Calculated properties

Crystal	Symmetry	System	Functional	Remark	Result	experiment
Al<sub>2</sub>Co<sub>3</sub>V	P4/mmm, No. 123	-	LDA (VWN)	-	total magnetic moment per atom 0.28 μ_B/atom	-
Hf<sub>2</sub>ZrB<sub>6</sub>	P6/mmm, No. 191	-	PET-OMAD-S (machine-learned potential)	-	bulk modulus 228 GPa	-
Au<sub>2</sub>Se	P-3m1, No. 164	-	r2SCAN	-	lowest optical phonon frequency at Γ (imaginary shown as negative) 88.49 cm-1	-
TlZnAsSe	R3m, No. 160	-	MVS	-	calculated minimum vertical band gap 0.705 eV	-
MoWSn<sub>2</sub>Te<sub>8</sub>	P3m1, No. 156	-	HSEsol	-	calculated band-gap energy 0.00 eV	-
luzonite Cu<sub>3</sub>AsS<sub>4</sub>	-	+2% uniaxial strain along [100]	MACE-MPA-0 (machine-learned potential)	without LO-TO splitting	highest optical phonon frequency at Γ 286 cm-1	-
NaNCO	Cmcm, No. 63	-	HLE17	-	calculated band-gap energy 5.63 eV	-
HgZnTe2	I-42d	at 1.5 GPa	HISS	-	calculated minimum vertical band gap 1.479 eV	-
Cd3BeN2O	P4/mmm	-	r2SCAN	-	near-Fermi-level density of states (DOS, window half-width ≈ 0.2 eV) 0.078 states/eV per atom	-
wurtzite GaAs	-	+6.75% shear strain between [0001] and [11-20]	GFN1-xTB (tight binding)	-	lowest optical phonon frequency at Γ (imaginary shown as negative) 47.10 cm-1	-
HgSO<sub>4</sub>	Pmn2<sub>1</sub>, No. 31	-	HSE06	-	mean atomic volume 13.2 Å³ per atom	volume 12.65 Å³/atom (diffraction)
GaInFeMn	Pmmm, No. 47	-1% biaxial strain in the (010) plane	SevenNet-l3i5 (machine-learned potential)	doubtful: it relaxed to a cell whose proportions differ from the given one's by over 8%; without LO-TO splitting	highest optical phonon frequency at Γ 234 cm-1	-
HfTe<sub>2</sub>	P6<sub>3</sub>mc, No. 186	-2% biaxial strain in the (0001) plane	MS0	-	near-Fermi-level density of states (DOS, window half-width ≈ 0.2 eV) 0.287 states/eV per atom	-
RbAgPbF6	P312	-	optB88-vdW	doubtful: it relaxed to a cell whose proportions differ from the given one's by over 8%	effective mass of electrons 1.06 m₀	-
ZnS	P3m1	-1.5% biaxial strain in the (10-10) plane	Stillinger-Weber (force field)	-	lowest optical phonon frequency at Γ (imaginary shown as negative) 33.45 cm-1	-
Sc<sub>2</sub>ZnO<sub>4</sub>	Fd-3m, No. 227	-	HSE06	-	calculated minimum vertical band gap 4.859 eV	-